First-principles data

Task: estimate the r2SCAN result for trigonal Ni₄O₅ (nickel oxide) (#164).
Answer: volume 10.2 Å³/atom

Q: What does r²SCAN+U give for orthorhombic Ac₂FeAlO₆ (actinium iron aluminum oxide) (#65)?
A: The calculated band gap is 2.80 eV.

Q: What does r²SCAN+rVV10 give for trigonal KLi₂Be₃P₃ (potassium lithium beryllium phosphide) (#162)?
A: The volume is 16.2 Å³/atom.

Task: estimate the r²SCAN+rVV10 result for orthorhombic Hg₂GeO₄ (#70).
Answer: shear modulus 23 GPa and Young's modulus 62 GPa

Task: estimate the r2SCAN result for ReMn3B4 (Pm).
Answer: largest atomic moment 2.61 μB, magnetisation 1.26 T, size of the spin polarisation at Fermi level 10 % and lead of parallel spins over the best other order 74 meV per magnetic atom

Task: estimate the HSE06 result for monoclinic HgBO₂ (#15).
Answer: calculated least direct gap 3.52 eV

Task: estimate the r2SCAN result for NdMg3 (Fm-3m).
Answer: density 3.57 g/cm³, energy above competing phases -35 meV/atom and states at Fermi level 0.48 per eV per atom

Task: estimate the r²SCAN+rVV10 result for hexagonal Mn₂VS₃ (manganese vanadium sulfide) (#193).
Answer: density 4.32 g/cm³, energy above competing phases 11 meV/atom and cohesive energy 4.68 eV/atom

Task: estimate the r2SCAN result for rhombohedral Ti₄Co₇Si₃ (titanium cobalt silicide) (#148).
Answer: formation energy -0.62 eV/atom

Task: estimate the PBE result for cubic Li₂AlSi (lithium aluminum silicide) (#216).
Answer: density 1.89 g/cm³, energy above competing phases 161 meV/atom, cohesive energy 2.87 eV/atom and states at Fermi level 0.59 per eV per atom

Q: What does r²SCAN+rVV10 give for Ag2ScAlSe4 (I-4)?
A: The density is 4.87 g/cm³, the energy above competing phases is 96 meV/atom and the cohesive energy is 4.04 eV/atom.

Q: What does HSE06 give for Rb2NaAu3Bi2 (P2/m)?
A: The calculated least direct gap is 1.01 eV.

Q: What does r2SCAN give for tetragonal CsZn₄As₃ (cesium zinc arsenide) (#123)?
A: The density is 5.52 g/cm³, the energy above competing phases is -49 meV/atom and the cohesive energy is 2.30 eV/atom.

Q: What does r²SCAN+U give for orthorhombic CaScMoO₄ (calcium scandium molybdenum oxide) (#74)?
A: The density is 4.32 g/cm³ and the energy above competing phases is 16 meV/atom.

Q: What does r2SCAN give for LuHfAs2 (P-4m2)?
A: The shear modulus is 12 GPa and the Young's modulus is 34 GPa.

Q: What does r2SCAN give for triclinic AlSi₂O₅F (#1)?
A: The density is 2.80 g/cm³, the energy above competing phases is 26 meV/atom and the cohesive energy is 6.31 eV/atom.

Q: What does HSE06 give for cubic rubidium chloride (#221)?
A: The formation energy is -2.02 eV/atom.
As measured, RbCl (Fm-3m) has a formation enthalpy of -430.5 kJ/mol (298 K, thermochemical table).

Task: estimate the r²SCAN+rVV10 result for elpasolite cesium sodium gadolinium chloride.
Answer: volume 30.6 Å³/atom

Task: estimate the r2SCAN result for tetragonal NaAgBa₂O₄ (sodium silver barium oxide) (#123).
Answer: magnetic moment 0.00 μB/atom

Q: What does r2SCAN give for tetragonal ThCrP (thorium chromium phosphide) (#129)?
A: The volume is 20.0 Å³/atom.

Task: estimate the r2SCAN result for monoclinic NbBi₂ intermetallic (#12).
Answer: density 11.11 g/cm³, energy above competing phases 67 meV/atom, cohesive energy 3.63 eV/atom and states at Fermi level 0.18 per eV per atom

Q: What does r²SCAN+rVV10 give for monoclinic NaOH·3H₂O (#8)?
A: The formation energy is -1.17 eV/atom.

Task: estimate the r²SCAN+rVV10 result for trigonal Gd₂BrCl₃ (#164).
Answer: density 5.16 g/cm³, energy above competing phases -7 meV/atom and cohesive energy 4.64 eV/atom

Task: estimate the r2SCAN result for ScCoCuAl (F-43m).
Answer: formation energy -0.40 eV/atom

Q: What does HSE06 give for orthorhombic sodium orthoniobate (#42)?
A: The calculated band gap is 5.59 eV.

Q: What does r²SCAN+U give for hexagonal scandium aluminate (#194)?
A: The formation energy is -3.65 eV/atom.

Task: estimate the r²SCAN+rVV10 result for UO2(OH)2·H2O (Pnc2).
Answer: density 4.74 g/cm³, energy above competing phases 28 meV/atom and cohesive energy 4.87 eV/atom
Experiment gives UO3(H2O)2 (schoepite, Pbca) a density of 4.8 g/cm³.

Q: What does HSE06 give for orthorhombic IrVO₄ (iridium vanadium oxide) (#18)?
A: The calculated least direct gap is 1.21 eV.

Task: estimate the PBE result for orthorhombic TiTaCo intermetallic (#70).
Answer: shear modulus 38.9 GPa

Q: What does r2SCAN give for monoclinic Rb₂PbThF₈ (rubidium lead thorium fluoride) (#6)?
A: The formation energy is -3.49 eV/atom.

Q: What does r2SCAN give for rhombohedral LiRuF₆ (lithium ruthenium fluoride) (#148)?
A: The density is 3.74 g/cm³, the energy above competing phases is -103 meV/atom and the cohesive energy is 3.98 eV/atom.

Q: What does r2SCAN give for Co4BP3 (Pm)?
A: The magnetic moment is 0.00 μB/atom.